We ran SevenNet-l3i5 (machine-learned potential) on tetragonal ordered Hf₀.₅Zr₀.₅N (space group No. 123) (+3% isotropic strain within the (001) plane) (remark: without LO-TO splitting) and found that its ω_max(Γ) is 465 cm⁻¹. When 2H-CuInO2 (space group P63/mmc) (-2% biaxial strain in the (0001) plane) is calculated with DFT (PBEsol) (remark: without LO-TO splitting), the ω_max(Γ) is 718 cm⁻¹. As measured, unstrained CuInO2 (3-layer polytype, R-3m) has a highest zone-centre phonon of 678 cm⁻¹ (powder, Raman). We ran DFT-LDA on hexagonal ordered Si₀.₅Ge₀.₅ (space group No. 187) (remark: without LO-TO splitting) and found that its ω_max(Γ) is 474 cm⁻¹. In experiments on Si0.5Ge0.5 (diamond-type random alloy, Fd-3m), the highest zone-centre phonon is 490 cm⁻¹ (film, 300 K, Raman scattering). When orthorhombic HfTiN (space group No. 31) is calculated with PET-OMAD-S (machine-learned potential) (remark: without LO-TO splitting), the ω_max(Γ) is 565 cm⁻¹.